Task: estimate the an estimate of Ce³⁺'s light (r²SCAN+U ΔSCF and a learned potential's force constants, scaled to measurement) result for Li4Sr3CaGa3AlN8 (space group P-1).
Answer: estimated energy of Ce³⁺'s 5d-4f emission 1.62 eV

Task: estimate the an estimate of Ce³⁺'s light (PBEsol ΔSCF and a learned potential's force constants, scaled to measurement) result for Li4Ca3Si2N6 (space group C2/c).
Answer: estimated energy of Ce³⁺'s 5d-4f emission 1.52 eV

Q: What does an estimate of Ce³⁺'s light (r²SCAN+U ΔSCF and a learned potential's force constants, scaled to measurement) give for rhombohedral KSrY(BO₃)₂ (space group R3m, #160)?
A: The estimated energy of Ce³⁺'s 5d-4f emission is 3.08 eV.

Q: What does an estimate of Ce³⁺'s light (PBEsol ΔSCF and a learned potential's force constants, scaled to measurement) give for tetragonal Ba₂CaZrH₂O₄ (space group P4/mbm, #127)?
A: The estimated energy of Ce³⁺'s 5d-4f emission is 0.88 eV.

Task: estimate the an estimate of Ce³⁺'s light (r²SCAN+U ΔSCF and a learned potential's force constants, scaled to measurement) result for hexagonal BaMgSiO₄ (space group P6₃, #173).
Answer: estimated energy of Ce³⁺'s 5d-4f emission 3.60 eV

Q: What does an estimate of Ce³⁺'s light (r²SCAN+U ΔSCF and a learned potential's force constants, scaled to measurement) give for orthorhombic Sr₂BN₂F (space group Pnma, #62)?
A: The estimated energy of Ce³⁺'s 5d-4f emission is 2.37 eV.

Q: What does an estimate of Ce³⁺'s light (r²SCAN+U ΔSCF and a learned potential's force constants, scaled to measurement) give for monoclinic Cs₃Rb₃Sr₄Nb₂O₁₂ (space group C2/m, #12)?
A: The estimated energy of Ce³⁺'s 5d-4f emission is 1.66 eV.

Q: What does an estimate of Ce³⁺'s light (r²SCAN+U ΔSCF and a learned potential's force constants, scaled to measurement) give for monoclinic Ba₂Ca₂MgSi₂N₆ (space group C2/c, #15)?
A: The estimated energy of Ce³⁺'s 5d-4f emission is 1.36 eV.

Q: What does an estimate of Ce³⁺'s light (r²SCAN+U ΔSCF and a learned potential's force constants, scaled to measurement) give for tetragonal SrCa₃Lu₈O₁₆ (space group P4̄m2, #115)?
A: The estimated energy of Ce³⁺'s 5d-4f emission is 3.07 eV.

Task: estimate the an estimate of Ce³⁺'s light (r²SCAN+U ΔSCF and a learned potential's force constants, scaled to measurement) result for monoclinic LiSr₂Mg₂ScN₄ (space group P2₁/m, #11).
Answer: estimated energy of Ce³⁺'s 5d-4f emission 1.54 eV

Task: estimate the an estimate of Ce³⁺'s light (r²SCAN+U ΔSCF and a learned potential's force constants, scaled to measurement) result for high-temperature BaGeO₃.
Answer: estimated energy of Ce³⁺'s 5d-4f emission 3.31 eV

Task: estimate the an estimate of Ce³⁺'s light (PBEsol ΔSCF and a learned potential's force constants, scaled to measurement) result for hexagonal LaSF (space group P6₃/mmc, #194).
Answer: estimated energy of Ce³⁺'s 5d-4f emission 2.68 eV